1. MnIr2Ga (Fm-3m): AM05 DOS near EF (about ±0.2 eV) 0.647 states/eV per atom, mean magnitude of the group velocity on the Fermi surface 2.651 10⁵ m/s, spin polarization near EF 93.77 %, largest local magnetic moment (spin contribution) 3.314 μ_B
2. Ti3MoCN (Amm2): r2SCAN theoretical band gap 0.00 eV
3. Al4N3P (Amm2): r2SCAN calculated density 2.978 g/cc, mean nearest-neighbor separation 1.962 Å, lattice parameter along the a axis 3.280 Å, b 6.633 Å, cell parameter along the c axis 9.271 Å
4. Cs2IrCl2Br4 (I4/mmm): r2SCAN DOS near EF (about ±0.2 eV) 0.703 states/eV per atom, spin polarization near EF -94.73 %, largest local magnetic moment (spin contribution) 0.607 μ_B
5. ordered Hf0.5Zr0.5Fe2 (P-3m1), in the HfTiFe4 lattice: PBEsol+DMFT largest persistent d-electron local moment in the paramagnet 0.791 μ_B, highest instantaneous on-site magnetic moment of the d electrons 1.970 μ_B, m*/m_band 1.928
6. ScCoTiSi2 (C2/m), +2% equibiaxial strain in (100): PET-OMat-S (machine-learned potential) strain energy per atom 9.171 meV per atom, average of the two in-plane principal stresses (tension taken as positive) 4.779 GPa
7. HfIrNiSi2 (Cccm): r2SCAN volume per atom 14.4 Å³/atom
8. delta′-NbN (P63/mmc), +3.38% [0001]/[1-100] shear strain: r2SCAN DOS near EF (about ±0.2 eV) 0.182 states/eV per atom, mean magnitude of the group velocity on the Fermi surface 4.550 10⁵ m/s, strain energy per atom 7.908 meV per atom, shear stress 7.035 GPa
9. Bi4SSeTe4 (Cm): rVV10 formation enthalpy -0.27 eV/atom
10. CCl3F3Pb (C2/m): r2SCAN+D3(BJ) formation enthalpy -1.20 eV/atom
11. orthorhombic perovskite YScO3, uniaxially strained by -1% along [001]: HSE12s theoretical minimum direct band gap 6.800 eV, median ħω of optical transitions 10.76 eV
12. ilmenite-type CdTiO3: r2SCAN volume per atom 11.9 Å³/atom [expt.: volume = 11.85 Å³/atom (diffraction)]
13. Ti2NbGa2 (P4/mbm): r2SCAN formation enthalpy -0.44 eV/atom
14. Li3YAs2 (P-3m1): r2SCAN+SOC CBM effective mass 0.33 m_e
15. IrGeTe4 (P2/m): rVV10 ΘD (elastic) 207.2 K
16. LiBGeS4 (I-4): PET-MAD-S 1.6 (machine-learned potential) volume per atom 19.2 Å³/atom
17. NbMoNi2Co4 (Cmmm), on the lattice of NbMoIr2Co4: PBEsol spin polarization near EF -32.70 %, largest local magnetic moment (spin contribution) 0.170 μ_B
18. Mn4FeAl2O (P-3m1): PBEsol+SOC DOS near EF (about ±0.2 eV) 0.986 states/eV per atom, largest local magnetic moment (spin contribution) 2.336 μ_B, maximum absolute m_orb over all atomic sites 0.029 μ_B
19. C6H7FO3 (P1): HSE06+D3 theoretical band gap 6.77 eV
20. wurtzstannite Cu2ZnGeS4, uniaxially strained by -1.6% along [010]: PBEsol orientationally averaged effective hole mass (harmonic average) 0.345 m_e, strain energy per atom 1.485 meV per atom, uniaxial tensile stress (negative in compression) -1.544 GPa
21. Sb4Ta2O11 (P-1), +1.5% biaxial strain in the (001) plane: MACE-MPA-0+D3(BJ) (machine-learned potential) strain energy per atom 3.595 meV per atom, average of the two in-plane principal stresses (tension taken as positive) 2.417 GPa
22. Hf2SnV2S10 (P-3m1): LDA (remark: doubtful: it includes the strain energy of another functional's geometry) formation enthalpy -1.10 eV/atom
23. Hf2FeIr3 (Cmmm): r2SCAN total magnetic moment per atom 0.43 μB per atom
24. LiF5 (I41/amd): PBEsol volume per atom 11.5 Å³/atom